Experimentally, Be4Si2O9H2 (Cmc21) has a = 8.713, b = 15.268, c = 4.568 Å (diffraction, on the paper's own axes). r2SCANh gives Be₄Si₂O₉H₂ in #36 a lattice parameter a of 8.687 Å, a b lattice parameter of 15.203 Å and a cell length c of 4.555 Å.
r2SCAN+U predicts that LuMnO3 in P63cm has a ΔEf of -3.04 eV atom⁻¹.
In experiments on AlN (P63mc), the band gap is 6.0 eV (wurtzite, 300 K). DFT-PBE gives w-AlN a calculated direct gap Eg^dir of 4.05 eV.
Measurements on SrO (Fm-3m) find a bulk modulus of 87.3 GPa (298 K, adiabatic). DFT-r2SCAN predicts that rock-salt SrO in Fm-3m has a compression modulus of 94 GPa.
In the lab, InBiBa2Se5 (Cmc21) shows a = 4.328, b = 19.117, c = 13.181 Å (293 K, diffraction, on the paper's own axes). DFT-PBE predicts that InBiBa₂Se₅ in #36 has a lattice parameter a of 4.363 Å, a b lattice parameter of 19.420 Å and a cell length c of 13.382 Å.
When EuF2 (Fm-3m) is measured, the bulk modulus is 64.4 GPa (fluorite, single crystal, 300 K, adiabatic, from single-crystal constants, ultrasonic pulse). BLYP predicts that EuF₂ in #225 has a compression modulus of 63 GPa.
revTPSS gives cubic VO (remark: in its own antiferromagnetic order) a net magnetic moment μ of 0.00 μ_B/atom.
Experiment gives Bi4Ge3O12 (I-43d) a C44 of 43.6 GPa (single crystal, 298 K). r2SCAN+D4 predicts that eulytite-type Bi₄Ge₃O₁₂ has an elastic stiffness constant C33 of 127 GPa, an elastic stiffness constant C44 of 44.9 GPa and an elastic stiffness constant C66 of 44.9 GPa.